Task: estimate the r²SCAN result for NbMnFeGa (F-43m).
Answer: modulus of rigidity 54.4 GPa, modulus of elasticity in tension 145 GPa, Poisson's ratio 0.33, crystallographic density Dx 7.91 g/cm3, bulk modulus of elasticity 145 GPa and universal elastic anisotropy (AU) 4.1

Q: What does r²SCAN give for Sc2Mn3Fe (Cmcm, orthorhombic)?
A: The modulus of rigidity is 59.9 GPa, the modulus of elasticity in tension is 142 GPa, the Poisson's ratio is 0.19, the crystallographic density Dx is 5.38 g/cm3, the bulk modulus of elasticity is 76.1 GPa and the universal elastic anisotropy (AU) is 0.09.

Q: What does r²SCAN give for BaPt3 (R-3m, rhombohedral)?
A: The modulus of rigidity is 34.2 GPa, the modulus of elasticity in tension is 90.7 GPa, the Poisson's ratio is 0.33, the crystallographic density Dx is 12.2 g/cm3, the bulk modulus of elasticity is 79.8 GPa and the universal elastic anisotropy (AU) is 25.

Task: estimate the r2SCAN+rVV10 result for Ag3AlTe4 (I-42m, tetragonal).
Answer: modulus of rigidity 5.7 GPa, modulus of elasticity in tension 16.5 GPa, Poisson's ratio 0.44, crystallographic density Dx 5.89 g/cm3, bulk modulus of elasticity 49.6 GPa and universal elastic anisotropy (AU) 4.3

Q: What does r²SCAN give for ZrWIr6 (P-6m2, hexagonal)?
A: The modulus of rigidity is 190 GPa, the modulus of elasticity in tension is 479 GPa, the Poisson's ratio is 0.26, the crystallographic density Dx is 19.8 g/cm3, the bulk modulus of elasticity is 331 GPa and the universal elastic anisotropy (AU) is 0.08.

Q: What does r²SCAN give for In3GaO6 (R-3, rhombohedral)?
A: The modulus of rigidity is 71.5 GPa, the modulus of elasticity in tension is 189 GPa, the Poisson's ratio is 0.32, the crystallographic density Dx is 6.94 g/cm3, the bulk modulus of elasticity is 177 GPa and the universal elastic anisotropy (AU) is 0.41.

Q: What does r²SCAN give for La2PtAuGe4 (Amm2, orthorhombic)?
A: The modulus of rigidity is 41.1 GPa, the modulus of elasticity in tension is 108 GPa, the Poisson's ratio is 0.32, the crystallographic density Dx is 9.18 g/cm3, the bulk modulus of elasticity is 96.7 GPa and the universal elastic anisotropy (AU) is 0.13.

Q: What does r²SCAN give for Au7P10I (P-62m, hexagonal)?
A: The modulus of rigidity is 40.5 GPa, the modulus of elasticity in tension is 105 GPa, the Poisson's ratio is 0.30, the crystallographic density Dx is 7.96 g/cm3, the bulk modulus of elasticity is 85.2 GPa and the universal elastic anisotropy (AU) is 2.4.

Task: estimate the r²SCAN result for RbVO3 (Pbcm).
Answer: modulus of rigidity 13.6 GPa, modulus of elasticity in tension 35.4 GPa, Poisson's ratio 0.30, crystallographic density Dx 3.56 g/cm3, bulk modulus of elasticity 28.2 GPa and universal elastic anisotropy (AU) 2.4
When it is measured, the bulk modulus is 42.9 GPa (single crystal, isothermal, linear P-V fit, single-crystal XRD).

Q: What does r²SCAN give for VNi7As2 (I4/mmm, tetragonal)?
A: The modulus of rigidity is 67.6 GPa, the modulus of elasticity in tension is 181 GPa, the Poisson's ratio is 0.34, the crystallographic density Dx is 8.26 g/cm3, the bulk modulus of elasticity is 185 GPa and the universal elastic anisotropy (AU) is 1.1.

Q: What does r2SCAN+U give for Fe2Ge3O8 (C2/m, monoclinic)?
A: The modulus of rigidity is 62.9 GPa, the modulus of elasticity in tension is 168 GPa, the Poisson's ratio is 0.33, the crystallographic density Dx is 5.51 g/cm3, the bulk modulus of elasticity is 160 GPa and the universal elastic anisotropy (AU) is 2.4.

Task: estimate the r²SCAN result for Sc5Ni2 (C2/c, monoclinic).
Answer: modulus of rigidity 23.9 GPa, modulus of elasticity in tension 64.9 GPa, Poisson's ratio 0.36, crystallographic density Dx 4.04 g/cm3, bulk modulus of elasticity 74.9 GPa and universal elastic anisotropy (AU) 0.33

Task: estimate the r2SCAN+rVV10 result for PrTeCl (P4/nmm, tetragonal).
Answer: modulus of rigidity 33.0 GPa, modulus of elasticity in tension 84.9 GPa, Poisson's ratio 0.28, crystallographic density Dx 6.09 g/cm3, bulk modulus of elasticity 65.7 GPa and universal elastic anisotropy (AU) 0.30

Q: What does r²SCAN give for La3(TeO6)(BO3) (P63)?
A: The modulus of rigidity is 48.1 GPa, the modulus of elasticity in tension is 126 GPa, the Poisson's ratio is 0.31, the crystallographic density Dx is 5.91 g/cm3, the bulk modulus of elasticity is 112 GPa and the universal elastic anisotropy (AU) is 0.06.

Task: estimate the r2SCAN+U result for NiAsO3 (P1).
Answer: modulus of rigidity 48.7 GPa, modulus of elasticity in tension 126 GPa, Poisson's ratio 0.29, crystallographic density Dx 5.02 g/cm3, bulk modulus of elasticity 89.4 GPa and universal elastic anisotropy (AU) 0.93

Task: estimate the r²SCAN result for albite (NaAlSi3O8).
Answer: modulus of rigidity 36.8 GPa, modulus of elasticity in tension 92.0 GPa, Poisson's ratio 0.25, crystallographic density Dx 2.63 g/cm3, bulk modulus of elasticity 57.4 GPa and universal elastic anisotropy (AU) 1.5
When it is measured, the shear modulus is 36 GPa (Hill average of elastic constants from surface acoustic waves), the Young's modulus is 74.9 GPa (albite), the Poisson's ratio is 0.272 (Na-feldspar), the density is 2.6 g/cm³ (albite, specific gravity, average) and the bulk modulus is 57.3 GPa (albite, literature value used as rock-model input).